Computed values

[r2SCAN] Cd2 Se5 Sn2 Zn1 (R3m): calculated Eg (direct) = 0.812 eV
[r2SCAN] H6 Pd1 Sr1 (R-3m), constrained to the SrNiH₆ lattice: calculated Eg (direct) = 2.629 eV
[HISS] Bi1 F1 S3 Se2 (P1): calculated Eg (direct) = 1.117 eV
[HSE06] Ba1 O3 Sn1 (C2/m): calculated Eg (direct) = 3.971 eV; vs expt.: Ba1 O3 Sn1 (cubic perovskite, Pm-3m): smallest direct gap = 3.5 eV (approximate)
[PBEsol+D3(BJ)] Ag1 Br2 Rb1 (R-3m): calculated Eg (direct) = 2.241 eV
[AM05] Au3 Na1 S4 Ti1 (P-43m): calculated Eg (direct) = 0.828 eV
[AM05] Ba1 Ca3 S4 (Cmmm): calculated Eg (direct) = 2.160 eV
[HSE06] 10H-SiC (P3m1), under an applied pressure of 12 GPa: calculated Eg (direct) = 4.171 eV; vs expt.: SiC (cubic, F-43m) at ambient pressure: smallest direct gap = 6.0 eV (300 K)
[r2SCAN] N1 Nb1 O2 Sr1 (P4mm): calculated Eg (direct) = 2.350 eV; vs expt.: N1 Nb1 O2 Sr1 (alloy, I4/mcm): band gap = 1.9 eV (optical absorption edge)
[B3PW91] Al4 As1 B2 Sb5 (P3m1): calculated Eg (direct) = 0.913 eV
[HISS] CuAgCdGeS2Te2 (C2), on the lattice of CuAgCdSiS2Te2: calculated Eg (direct) = 1.205 eV
[rev-vdW-DF2] tetragonal PbTiO3 (P4mm): calculated Eg (direct) = 2.776 eV